Computed values

Formula	Space group	Theory	Atomic volume [Å^3/atom]	lab value
scheelite-type LuVO4	I41/a	r²SCAN+U	11.3	LuVO4 (I41/amd): volume = 12.80 Å³/atom (298 K, diffraction)
Ag2Se	Im-3m	GGA-PBE	75.8	Ag2Se (P212121): volume = 19.80 Å³/atom (diffraction)
BaZnOTe	P63mc	HSE	26.1	-
CoTeBr	P3m1	r²SCAN+rVV10	23.5	-
CsUO3Br	No. 11	r²SCAN	24.4	-
MnPtBi	F-43m	GGA-PBE	22.0	-
Zn2Mn3O5	No. 8	r²SCAN+U	12.6	-
Mg2P2O7·3H2O	No. 1	r²SCAN	8.5	-
RbFeSiO4	No. 173	GGA-PBE	16.7	-
Zn2TcO4	P4122	r²SCAN	11.1	-
vanadium(III) oxyfluoride	No. 198	GGA-PBE	10.1	-
Zr6FeGa2	No. 189	r²SCAN	19.9	-